DFT results

* Sc2O2S in Fddd: hybrid DFT (HSE06) calculated electronic band gap 3.73 eV
* Fe2O8Sr3Y in Cm, #8: r2SCAN+U calculated electronic band gap 0.30 eV
* Br2Cl5Pb2Rb3 in I4/mmm, #139: hybrid DFT (HSE06) calculated electronic band gap 3.05 eV
* CsAg2Sc3Se6 in C2/m: hybrid DFT (HSE06) calculated electronic band gap 1.83 eV
* B2Fe5Hf2Si in P4/mbm, #127: DFT (r2SCAN) calculated electronic band gap 0.00 eV
* MnHf4N5 in I4/m: hybrid DFT (HSE06) calculated electronic band gap 0.00 eV
* CsHg in P-1, #2: hybrid DFT (HSE06) calculated electronic band gap 0.00 eV
* C9H12F9OP in R3c, #161: hybrid DFT (HSE06) calculated electronic band gap 7.46 eV
* Gd6MoO12 in R-3, #148: hybrid DFT (HSE06) calculated electronic band gap 3.50 eV
* C3GeNb4 in P6_3/mmc, #194: DFT (r2SCAN) calculated electronic band gap 0.00 eV
* As2Sr in Pnma, #62: hybrid DFT (HSE06) calculated electronic band gap 0.00 eV
* InAsSe3 in C2/m: hybrid DFT (HSE06) calculated electronic band gap 0.88 eV
* AsOYZn in P4/nmm, #129: hybrid DFT (HSE06) calculated electronic band gap 1.80 eV [measured: band gap 1.9 eV (optical)]
* AsAu in P4_2/mmc, #131: hybrid DFT (HSE06) calculated electronic band gap 0.00 eV
* I6MnTh in P-31m, #162: hybrid DFT (HSE06) calculated electronic band gap 2.96 eV
* PdF2-type CoF2: hybrid DFT (HSE06) calculated electronic band gap 5.02 eV
* B2CaO4 in Cc, #9: hybrid DFT (HSE06) calculated electronic band gap 7.75 eV
* Y2CoAlO6 in P21/c: hybrid DFT (HSE06) calculated electronic band gap 4.22 eV
* Ag3F12LiRb4 in Im-3m, #229: hybrid DFT (HSE06) calculated electronic band gap 1.08 eV
* TaI2Br5 in I4mm: hybrid DFT (HSE06) calculated electronic band gap 0.00 eV
* BiCd2O6P in Cmc2_1, #36: hybrid DFT (HSE06) calculated electronic band gap 4.18 eV
* Na6PtAs2 in R-3m: hybrid DFT (HSE06) calculated electronic band gap 0.50 eV
* CaH6IrNa in F-43m, #216: hybrid DFT (HSE06) calculated electronic band gap 4.82 eV
* AlEuSn in P6_3/mmc, #194: DFT (r2SCAN) calculated electronic band gap 0.00 eV